{"compound": "Cs2PtCl2Br2", "space_group": "#25", "method": "hybrid DFT (HSE06)", "theoretical electronic band gap [eV]": 3.37}
{"compound": "ScAlGa", "space_group": "Cmcm", "system": "on the lattice of ScAlSi", "method": "hybrid DFT (HSE06)", "theoretical electronic band gap [eV]": 0.00}
{"compound": "Ga4Al2P5Sb", "space_group": "#156", "method": "hybrid DFT (HSE06)", "theoretical electronic band gap [eV]": 0.42}
{"compound": "hcp nickel", "space_group": "#194", "system": "strained +3% in shear between [1-100] and [11-20]", "lab value": "unstrained Ni (Fm-3m): band gap = 0 eV (a metal, no gap)", "method": "DFT (r2SCAN)", "theoretical electronic band gap [eV]": 0.00}
{"compound": "Ca2S5O", "space_group": "#5", "method": "Hartree-Fock", "theoretical electronic band gap [eV]": 9.04}
{"compound": "kesterite Cu2ZnGeS4", "space_group": "I-4", "system": "+3% biaxial strain in the (100) plane, other dimensions held", "lab value": "unstrained Cu2ZnGeS4 (I-4): band gap = 2.07 eV (300 K, optical transmission)", "method": "DD-PBE0+SOC", "theoretical electronic band gap [eV]": 1.42}
{"compound": "wurtzite gallium(III) nitride", "space_group": "#186", "lab value": "band gap = 3.4 eV (wurtzite, optical)", "method": "B3LYP", "theoretical electronic band gap [eV]": 3.56}
{"compound": "Ga2GeTe", "space_group": "I-42d", "system": "+2% biaxial strain in the (001) plane", "method": "hybrid DFT (HSE06)", "theoretical electronic band gap [eV]": 0.76}